DFT results

Task: estimate the DFT-HSE06 result for Zn₄PbS₂Te₃ in Cm, monoclinic.
Answer: theoretical lowest direct bandgap 2.349 eV

Q: What does PBEsol0 give for GaSc₅N₆ in P4/mmm, tetragonal?
A: The theoretical lowest direct bandgap is 1.726 eV.

Q: What does optPBE-vdW give for NbKS₃ in Amm2, orthorhombic (uniaxial strain ε = -1.2% along [001]) (remark: doubtful: it relaxed to a cell whose proportions differ from the given one's by over 8%)?
A: The theoretical lowest direct bandgap is 1.202 eV.

Task: estimate the r2SCAN+rVV10 result for CdPb₃Se₄ in Amm2, orthorhombic (4 GPa).
Answer: theoretical lowest direct bandgap 0.875 eV

Task: estimate the GW (G0W0 from PBEsol) result for Cd₃S₂Te in Cm, monoclinic (biaxially strained by +1.5% in the (001) plane).
Answer: theoretical lowest direct bandgap 1.056 eV

Q: What does DFT-HSE06 give for Al₃In₄P₄As₃ in R3m, rhombohedral?
A: The theoretical lowest direct bandgap is 1.568 eV.

Task: estimate the optPBE-vdW result for ordered Mg₀.₅Cd₀.₂₅Zn₀.₂₅O in P3m1, trigonal (biaxially strained by +1.2% in the (0001) plane).
Answer: theoretical lowest direct bandgap 0.875 eV

Q: What does DD-r2SCANH give for rock-salt SrO in Fm-3m?
A: The theoretical lowest direct bandgap is 5.997 eV.
Experiment gives it a smallest direct gap of 5.79 eV (at X, at an unstated temperature, by optical measurements, on a single crystal).

Q: What does rev-vdW-DF2 give for Sn₃Hf₂S₄Se₆ in P3m1, trigonal ((0001) in-plane biaxial strain of +1.5%, no out-of-plane cell relaxation)?
A: The theoretical lowest direct bandgap is 0.962 eV.

Q: What does mBEEF give for monoclinic benzene (C₆H₆)?
A: The theoretical lowest direct bandgap is 4.785 eV.

Task: estimate the HSE06+D3(BJ) result for C₁₇H₁₀N₅O₈Se₄ in P1̄, triclinic (remark: doubtful: the cell isn't fully relaxed).
Answer: theoretical lowest direct bandgap 1.284 eV, mh* (harmonic average over directions) 2.843 mₑ, GH 5.55 GPa, isotropic Young's modulus in the Voigt–Reuss–Hill (VRH) scheme 14.73 GPa and VRH Poisson's ratio 0.326

Task: estimate the DFT-HSE06 result for a two-dimensional (2D) nanosheet of AlB₃N₂P₂.
Answer: theoretical lowest direct bandgap 3.287 eV and average in-plane Young's modulus of the sheet 193.1 N/m